{"compound": "In₂Ga₃YN₆", "space_group": "#156", "system": "biaxial ε∥ = +1.5%, (0001) plane", "method": "PBEsol", "unit-cell parameter a [Å]": 3.444, "c-axis lattice parameter [Å]": 16.41, "D_calc [g/cm^3]": 6.027, "average nearest-neighbor distance ⟨dNN⟩ [Å]": 2.013, "d_min(Y–first shell) [Å]": 2.154, "longest Y–neighbour distance in the first coordination sphere [Å]": 2.292}
{"compound": "orthorhombic NiGe", "space_group": "Pnma", "method": "PBE", "unit-cell parameter a [Å]": 5.400, "lattice parameter b [Å]": 3.479, "c-axis lattice parameter [Å]": 5.849, "D_calc [g/cm^3]": 7.938, "average nearest-neighbor distance ⟨dNN⟩ [Å]": 2.355, "shortest Ni nearest-neighbor distance [Å]": 2.355, "observed": "a = 5.381, b = 3.428, c = 5.811 Å (diffraction, on the paper's own axes)"}